Compound; Symmetry; Case; experiment; Functional; Remark; Result
Zr2HfMg3N6; C2/m; -; -; DFT-r2SCAN; -; "mean electronic relative permittivity 7.525; long-wavelength refractive index (mean over directions) 2.743"
PtIrW2; P4/mmm; -; -; DFT-PBEsol; -; bulk modulus 347 GPa
RhIrTi4; P4/mmm; -; -; r²SCAN-L; -; formation energy -0.68 eV per atom
tetragonal CdAg2I4; I-42m; -; -; HISS; without LO-TO splitting; highest zone-center phonon frequency 144 cm⁻¹
PdAu; P3m1; -; PdAu (alloy, Fm-3m): resistivity = 23.53 μΩ cm (293 K, recommended value from a critical evaluation of measurements); DFT-PBEsol; -; resistivity at 300 K 8.6 μΩ cm
BiYO4; C2/c; -; -; DD-r²SCANH; -; theoretical band gap 2.71 eV
In2Pd3Zn; P4/mmm; -; -; SevenNet-0 (machine-learned potential); -; bulk modulus 125 GPa
TlKO; R-3m; -; -; r²SCAN+rVV10; -; theoretical smallest direct gap 1.927 eV
ordered NiAl0.5Ga0.5; P4/mmm; -; -; HSE12; -; "density of states within about 0.2 eV of the Fermi level 0.262 states/eV per atom; mean Fermi velocity 10.44 10⁵ m/s"
HgCdZn2Se4; I-42m; -; -; DD-RSH-CAM; -; theoretical band gap 1.67 eV
Ti3N4; R-3m; -; -; DFT-HSE06; -; theoretical smallest direct gap 0.570 eV
MgCd5S4Te2; Pmm2; -; -; DFT-PBEsol; -; "transverse speed of sound in a polycrystal 1.787 km/s; elastic Debye temperature 199.0 K"
AlBAs2; P-4m2; +1.6% uniaxial strain parallel to [001]; -; DFT-r2SCAN; -; volume 18.3 Å³ per atom
In2Ga2Te5Se; Cm; -; -; r²SCAN+D3(BJ); -; mean electron effective mass 0.12 electron masses
Ga2SbN2As; P3m1; -; -; DFT-PBEsol; -; formation energy 0.20 eV per atom
Mn4Zn3GaGe4; Amm2; -; -; MACE-MPA-0 (machine-learned potential); -; volume 14.9 Å³ per atom
Cu2Nb3; I4/mmm; -; -; DFT-r2SCAN; -; "density of states within about 0.2 eV of the Fermi level 0.586 states/eV per atom; Drude plasma energy (mean over directions) 4.974 eV; Drude plasma energy (in the basal plane) 5.239 eV; resistivity times mean free path, ρλ (mean over directions) 10.42 10⁻¹⁶ Ω m²; resistivity times mean free path, ρλ (in the basal plane) 9.027 10⁻¹⁶ Ω m²; resistivity times mean free path, ρλ (along c) 15.07 10⁻¹⁶ Ω m²"
Mo2NbHf; P4/mmm; -; -; DFT-r2SCAN; -; "density of states within about 0.2 eV of the Fermi level 1.114 states/eV per atom; mean Fermi velocity 4.711 10⁵ m/s; Drude plasma energy (mean over directions) 7.202 eV; Drude plasma energy (in the basal plane) 7.252 eV; Drude plasma energy (along c) 7.101 eV; resistivity times mean free path, ρλ (mean over directions) 5.874 10⁻¹⁶ Ω m²"
Bi3Co4La2As; Amm2; -; -; DFT-PBEsol; -; "density of states within about 0.2 eV of the Fermi level 0.836 states/eV per atom; spin polarisation near the Fermi level -43.71 %; largest spin moment on one atom 0.689 μB"
Rh3NaB; P6/mmm; -; -; r²SCAN+SOC; doubtful; density of states within about 0.2 eV of the Fermi level 0.915 states/eV per atom
AuTi6As2; P-62m; -; -; DFT-r2SCAN; -; "density 7.068 g/cm³; mean distance to the nearest neighbour 2.632 Å; lattice constant a 7.027 Å; lattice constant c 3.483 Å; mean distance from the Au site to its 6 nearest neighbours 2.565 Å"
2H-WSe2; P63/mmc; +1.5% uniaxial strain parallel to [11-20]; unstrained WSe2 (P63/mmc): highest zone-centre phonon = 310 cm⁻¹ (resonant Raman scattering); rev-vdW-DF2; without LO-TO splitting; highest zone-center phonon frequency 298 cm⁻¹
PdPtTa2; Cmmm; -; -; optB88-vdW; -; "density of states within about 0.2 eV of the Fermi level 0.688 states/eV per atom; mean Fermi velocity 5.188 10⁵ m/s; shear modulus (Hill average) 94.82 GPa; Young's modulus (Hill average) 250.1 GPa; Poisson's ratio (Hill average) 0.319; longitudinal speed of sound in a polycrystal 4.603 km/s"
Sc2VMoGa2; P-4m2; -; -; DFT (LDA); doubtful; net magnetic moment 0.00 μB per atom